{"formula": "orthorhombic ordered Si0.5Sn0.5", "sg": "Imm2, No. 44", "case": "at a pressure of 1 GPa", "xc": "PET-OMat-S (machine-learned potential)", "atomic volume [A^3/atom]": 28.8}
{"formula": "cubic SnLiIn", "sg": "F-43m, No. 216", "xc": "GGA-PBEsol", "atomic volume [A^3/atom]": 22.2, "measured": "volume 24.80 Å³/atom (diffraction)"}
{"formula": "tetragonal caesium calcium chloride", "sg": "P4/mbm, No. 127", "xc": "PBEsol+D3(BJ)", "atomic volume [A^3/atom]": 28.7}
{"formula": "orthorhombic IrMoGe", "sg": "Imma, No. 74", "xc": "r²SCAN", "atomic volume [A^3/atom]": 14.9}
{"formula": "cubic Mg2Ca6C", "sg": "Fm-3m, No. 225", "xc": "SOGGA", "atomic volume [A^3/atom]": 31.2}
{"formula": "orthorhombic Ti2BC", "sg": "Amm2, No. 38", "xc": "rVV10", "atomic volume [A^3/atom]": 10.0}
{"formula": "rhombohedral Pt3C", "sg": "R-3c, No. 167", "xc": "r²SCAN", "atomic volume [A^3/atom]": 13.5}
{"formula": "trigonal TaSi2C3", "sg": "P3m1, No. 156", "xc": "PET-OMat-S (machine-learned potential)", "atomic volume [A^3/atom]": 11.7}
{"formula": "tetragonal Al2InP2As", "sg": "I-4m2, No. 119", "case": "biaxially strained by -4.5% in the (110) plane", "xc": "HSE03", "atomic volume [A^3/atom]": 21.8}
{"formula": "tetragonal Au4K6BrCl", "sg": "I4/mmm, No. 139", "xc": "MACE-MPA-0 (machine-learned potential)", "atomic volume [A^3/atom]": 31.4}
{"formula": "rhombohedral ScRbC2O6", "sg": "R-3, No. 148", "xc": "MACE-MPA-0 (machine-learned potential)", "atomic volume [A^3/atom]": 14.3}
{"formula": "tetragonal barium tungsten oxide", "sg": "I41/amd, No. 141", "xc": "LDA", "atomic volume [A^3/atom]": 18.4}
{"formula": "rhombohedral Zn2NiSr", "sg": "R3m, No. 160", "xc": "GGA-PBEsol", "atomic volume [A^3/atom]": 20.3}
{"formula": "monoclinic GaHf2N", "sg": "Cm, No. 8", "xc": "HSE", "atomic volume [A^3/atom]": 15.5}
{"formula": "tetragonal CaGeN", "sg": "P4/nmm, No. 129", "case": "under uniaxial strain of +3% in the [001] direction", "xc": "r²SCAN", "atomic volume [A^3/atom]": 16.2}
{"formula": "InGaAl2P4", "sg": "P3m1", "xc": "SCAN+rVV10", "atomic volume [A^3/atom]": 21.5}